First-principles data

Crystal	Space group	Case	Functional	Result	measured
LiScO2	R-3m	-	rigid-ion Morse (force field)	volume 12.9 Å³/atom	-
Ti3N2O	C2/m	-	TM	calculated band gap 0.00 eV	-
Y2GeC	P6_3/mmc	-	HISS	volume 20.8 Å³/atom	-
MoH3F3	R3m	external pressure of 12 GPa	rev-vdW-DF2	volume 7.6 Å³/atom	-
Cu3AuMg6	Amm2	-	r2SCAN	density of states within about 0.2 eV of the Fermi level 0.266 states/eV per atom	-
Co2AgCu3Al2	R3m	-	SevenNet-l3i5 (machine-learned potential)	formation energy -0.09 eV/atom	-
ordered GaP0.5As0.5	P4/mmm	-	r2SCAN+D3(BJ)	volume 17.6 Å³/atom	-
Ti4CuNi	P4/mmm	at 8 GPa	HISS	calculated band gap 0.00 eV	-
Ti2SnS3Se3	P3m1	-	r2SCAN+rVV10	formation energy -1.10 eV/atom	-
TaTi2Se6	C2/m	with the lattice vectors of TaSn2Se6	r2SCAN+D3(BJ)	density of states within about 0.2 eV of the Fermi level 0.538 states/eV per atom; spin polarisation near the Fermi level 76.21 %; largest spin moment on one atom 0.359 μB	-
GeTi2C2Sn	I-4m2	-	r2SCAN	formation energy 0.31 eV/atom	-
Fe5Ga	Cmmm	-	r2SCAN	net magnetic moment 2.18 μB/atom	-
Sc2MnAgC	P4/mmm	-	BLYP	density of states within about 0.4 eV of the Fermi level 0.739 states/eV per atom; largest spin moment on one atom 2.318 μB	-
Pb2CdSnS4	P4mm	+0.5% equibiaxial strain in (001)	r2SCAN	strain normal to the (001) plane -0.237 %	-
ordered Si0.5Ge0.5O2	P-3m1	-	rVV10	density 4.337 g/cm³; mean distance to the nearest neighbour 1.886 Å; lattice constant a 2.821 Å; lattice constant c 18.30 Å; mean distance from the O site to its 3 nearest neighbours 1.886 Å	-
zinc-blende SiGe	F-43m	+2% uniaxial strain along [001]	OFR2	volume 21.3 Å³/atom	-
MoCo2NiSi5	Cm	-0.5% uniaxial strain along [001]	PBEsol	volume 13.1 Å³/atom	-
WSSe	P-6m2	+0.5% biaxial strain in the (0001) plane	r2SCAN+D3(BJ)	calculated smallest direct gap 0.926 eV	WSSe (alloy, P63/mmc): optical gap 1.77 eV (1 layer, micro-photoluminescence peak)
VSi3C4	R3m	-	SevenNet-l3i5 (machine-learned potential)	volume 10.7 Å³/atom	-
CrMo2Si2C5	P3m1	-	LDA	density of states within about 0.2 eV of the Fermi level 0.378 states/eV per atom	-
HfZrMo4O16	Pm	+0.8% equibiaxial strain in (001)	PBEsol	volume 18.1 Å³/atom	-
VNbO5	P4/nmm	uniaxially strained by -0.75% along [100]	optB88-vdW	volume 13.4 Å³/atom	-
FeAl	Pnma	-	WC	density of states within about 0.2 eV of the Fermi level 0.696 states/eV per atom; spin polarisation near the Fermi level -41.11 %; largest spin moment on one atom 1.926 μB	FeAl (Pm-3m): ordered moment 0 μB (for Fe)
BaBiCuSe3	Cmcm	-	B1WC	calculated band gap 1.98 eV	-